First-principles data

orthorhombic MoNb2Zr2B4 (Immm, no. 71), treated as non-magnetic / r2SCAN / volume: 12.7 Å³/atom
orthorhombic MnCoCuO4 (Imma, no. 74) / r2SCAN+U / volume: 9.7 Å³/atom
wurtzite GaP (P63mc) / r2SCAN / volume: 20.3 Å³/atom; vs measured: GaP (F-43m): volume = 20.24 Å³/atom (diffraction)
hexagonal GaNaGe (P6_3/mmc, no. 194) / r2SCAN / volume: 23.4 Å³/atom
LiV3O4 (P-1) / r2SCAN / volume: 9.2 Å³/atom
hexagonal RuHfSi (P-62m, no. 189) / PBE / volume: 15.8 Å³/atom
orthorhombic CoP / PBE / volume: 11.5 Å³/atom; vs measured: volume = 11.66 Å³/atom (diffraction)
CeFe8Ni4 (I4/mmm) / r2SCAN / volume: 13.0 Å³/atom
orthorhombic MnNaF3 (Fdd2, no. 43) / r2SCAN+U / volume: 14.3 Å³/atom; vs measured: MnNaF3 (Pnma): volume = 12.76 Å³/atom (diffraction)
hexagonal Pt3La2RbAs3 (P-6m2, no. 187) / r2SCAN / volume: 24.5 Å³/atom
orthorhombic TiCu2BaS4 (Pma2, no. 28) / PBE / volume: 24.3 Å³/atom
orthorhombic AlCs2F7 (Cmmm, no. 65) / r2SCAN / volume: 17.2 Å³/atom